Simulation summary

formula  space group  system  functional  remark  result  expt.
ilmenite nickel titanium trioxide  R-3  Lu-on-Ti substitution (LuTi), 1 in 8  HSE  not the ground state  calculated largest energy gap near the Fermi level 3.361 eV; calculated E_LUMO − E_HOMO 0.000 eV; M_tot per cell 15 Bohr magnetons; largest on-site spin moment 1.709 Bohr magnetons  -
In4GeSb2S  Fmm2  -  PET-OMat-S (machine-learned potential)  -  mean atomic volume 32.9 Å³/atom  -
Li6VSbO8  P2  -  SevenNet-l3i5 (machine-learned potential)  -  mean atomic volume 9.4 Å³/atom  -
ordered Si0.5Ge0.25Sn0.25  R3m  C-on-Sn substitution (CSn) (site 1 of 2), 1 in 8  r²SCAN  -  unit cell dimension a 4.016 Å; c lattice constant 39.38 Å; average distance from the dopant site to its 4 nearest neighbors 2.039 Å; volume change per atom -5.535 %  -
Ca4FeMn2C5  C2/m  -  r²SCAN  -  net magnetic moment μ 0.66 Bohr magnetons per atom  -
HfTi3C2N2  R-3m  neutral Ti vacancy (next to 3 C and 3 N), 32-atom cell, from the pure elements  HSE  doubtful: it includes the strain energy of another functional's geometry  energy of formation 6.23 eV  -
LaFeSi3  I4mm  (100) surface, 4.1 Å film  GGA-PBEsol  -  DOS within ~0.2 eV of E_F 0.842 states/eV per atom; spin polarization around the Fermi energy -28.71 %; largest on-site spin moment 1.760 Bohr magnetons  -
(10-10) CaBi surface  P63/mmc  12.6 Å film  r2SCAN+SOC  doubtful: it includes the strain energy of another functional's geometry  surface energy γ 0.55 J m-2  -
Zr2Sn3S7Se3  P1  Nb-on-Zr substitution (NbZr) (next to 6 S), 1 in 4  r2SCAN+D3(BJ)  -  M_tot per cell 1 Bohr magnetons; largest on-site spin moment 0.466 Bohr magnetons  -
Hg3AsS4Br  P63mc  Au substituting for Hg, 1 in 12  r2SCAN+D4  doubtful  energy of substitution 1.45 eV  -
zinc-blende aluminum monophosphide  -  Ir-on-Al substitution (IrAl), 1 in 27  MS1  doubtful: it includes the strain energy of another functional's geometry  energy of substitution 3.35 eV  -
(110) HfPd2Cu surface  P4/mmm  7.1 Å film  r²SCAN  -  DOS within ~0.2 eV of E_F 0.344 states/eV per atom  -
TiAu2  I4/mmm  -  r²SCAN  -  mean atomic volume 16.9 Å³/atom  volume 16.74 Å³/atom (diffraction)
Cd2Hg3STe4  Cm  (010) surface, 9.0 Å film  optPBE-vdW  -  calculated smallest valence-to-conduction band gap at the same k-point 0.934 eV  -
LiFeO3  R-3  -  PBEsol+DMFT  -  largest persistent d-electron local moment in the paramagnet 2.804 Bohr magnetons; instantaneous d-shell moment (maximum over sites) 3.077 Bohr magnetons  -
(110) Nb5Pd4Au surface  P4/mmm  3.9 Å film  r2SCAN+SOC  -  DOS within ~0.2 eV of E_F 1.086 states/eV per atom  -
Li2CoSnS4  Pc  Fe substituting for Co, 1 in 4  r²SCAN  -  M_tot per cell 13 Bohr magnetons; largest on-site spin moment 3.410 Bohr magnetons  -
L21 NbRu2Al  -  Ag-on-Al substitution (AgAl), 1 in 8  GGA-PBEsol  -  DOS within ~0.4 eV of E_F 0.386 states/eV per atom  -
Fr2NaInBr6  Fm-3m  neutral vacant Fr site (VFr), 30-atom cell  r²SCAN  -  average nearest-neighbor outward relaxation at the defect site 0.049 Å; largest host-atom relaxation distance 0.081 Å  -
ScFeGa3  Pm-3m  Zn-on-Ga substitution (ZnGa) (10-fold site), 1 in 18  GGA-PBEsol  -  DOS within ~0.4 eV of E_F 0.517 states/eV per atom; spin polarization around the Fermi energy -10.82 %; M_tot per cell 2.495 Bohr magnetons; largest on-site spin moment 0.555 Bohr magnetons  -
VSn2  -  (0001) film, about 7 Å thick  HSE  doubtful  electron work function 4.21 eV  -
(10-10) CoAg2Cu3 surface  P-3m1  9.2 Å film  HSE12s  doubtful: the cells may be in different spin or electronic states, so their differences needn't come from the stated change  electron work function 4.08 eV  -
La6Pt4CuAuIn6  P-62m  -  GGA-PBEsol  -  DOS within ~0.4 eV of E_F 0.586 states/eV per atom; G_Hill 35.83 GPa; modulus of elasticity (Hill average) 95.06 GPa; c11 129.8 GPa; c12 56.85 GPa; c13 81.69 GPa  -
CoV  -  (110) film, about 10 Å thick  r²SCAN  -  calculated electronic band gap 0.00 eV  -